Computed values

## CuBa₂O₂Cl in #166, (0001) biaxial strain, ε_∥ = +2%, ε_⊥ = 0
DFT-PBEsol results
avg. NN distance r_NN: 2.314 Å
shortest center-to-vertex distance in the Cl coordination polyhedron: 3.337 Å
longest Cl–neighbour distance in the first coordination sphere: 3.337 Å

## Ni4GeSi3 in R3, -3.6% biaxial strain in the (0001) plane
DFT-PBE results
lattice parameter along the a axis: 6.203 Å
lattice constant c: 8.403 Å
density: 6.969 g/cc
avg. NN distance r_NN: 2.349 Å
shortest center-to-vertex distance in the Ge coordination polyhedron: 2.438 Å
longest Ge–neighbour distance in the first coordination sphere: 2.593 Å

## Zr4Al3 in P6/mmm, -2.4% biaxial strain in the (0001) plane
DFT-PBEsol results
density of states N(E) averaged over approximately E_F ± 0.2 eV: 0.554 states/eV per atom
ΔE vs. the undeformed cell: 17.60 meV atom⁻¹
mean in-plane stress (negative in compression): -6.236 GPa

## Bi₃AsSeTe₅ in #8
mBJ results
remark: doubtful
hole effective mass (harmonic mean over directions): 0.406 m_0

## Ti₂Ni₃PdSi₂ in #25
DFT-PBEsol results
density: 7.254 g/cc
avg. NN distance r_NN: 2.503 Å
lattice parameter along the a axis: 3.910 Å
b: 3.924 Å
lattice constant c: 6.482 Å
average distance from the Ti site to the atoms in its nearest-neighbour shell: 2.534 Å

## WGeSi in #107, (001) biaxial strain, ε_∥ = -3%, ε_⊥ = 0
TPSS results
density of states N(E) averaged over approximately E_F ± 0.2 eV: 0.150 states/eV per atom
Fermi velocity averaged over the Fermi surface: 5.527 10⁵ m/s

## stannous oxide (SnO) in #31
DFT-HSE06 results
calculated band-gap energy: 2.18 eV
observed: SnO (P4/nmm): band gap 0.7 eV

## CsRbI8 in Pc, +2% biaxial strain in the (001) plane, other dimensions held
DFT-PBE results
calculated band-gap energy: 1.76 eV

## SnZrPb₂O₆ in #25
DFT-PBEsol results
hole effective mass (harmonic mean over directions): 0.633 m_0

## GaAlBi2 in P-4m2, +1.5% shear strain between [100] and [001]
DFT-PBE results
ΔE vs. the undeformed cell: 0.482 meV atom⁻¹
tangential stress: 0.340 GPa

## MoW₃Se₆Te₂ in #6
HSEsol results
calculated band-gap energy: 1.29 eV

## AlGaNP in #8
DFT-PBEsol results
atomic volume: 15.0 Å³ per atom

## SiGe in #164, -1.5% [0001] uniaxial strain
Tersoff (force field) results
ΔE vs. the undeformed cell: 2.458 meV atom⁻¹
stress along the uniaxial loading direction (positive for tension): -2.485 GPa

## Ga₆GdNa in #123
DFT-PBE results
enthalpy of formation: -0.24 eV/atom

## chalcopyrite silver indium diselenide
DFT-r2SCAN results
atomic volume: 28.1 Å³ per atom
observed: volume 27.27 Å³/atom (diffraction)

## Ti₃PbSr₂O₉ in #123, -1% (001) biaxial strain
DFT-PBE results
calculated E_g^dir: 2.064 eV

## Li3Te4VO12 in P1
DFT-HSE06 results
calculated E_g^dir: 3.045 eV

## ScGeBiTe₄, 2D sheet
DFT (LDA) results
hole effective mass (harmonic mean over directions): 0.437 m_0

## Pb₂AgAu in #225
DFT-PBE results
lowest q = 0 optical phonon frequency ν_opt (minus sign if imaginary): 48.98 cm⁻¹

## Ti₂PbBaO₆ in #99
revPBE results
remark: doubtful: it includes the strain energy of another functional's geometry
enthalpy of formation: -2.53 eV/atom

## RuPd₄PtSi₃ in #6
WC results
calculated band-gap energy: 0.00 eV

## In₂ClI in #38
DFT-PBE results
calculated E_g^dir: 1.220 eV

## RbK₅S₆ in #38
PET-OMAD-S (machine-learned potential) results
enthalpy of formation: -0.96 eV/atom

## In₂AsBr in #187
rev-vdW-DF2 results
calculated band-gap energy: 0.25 eV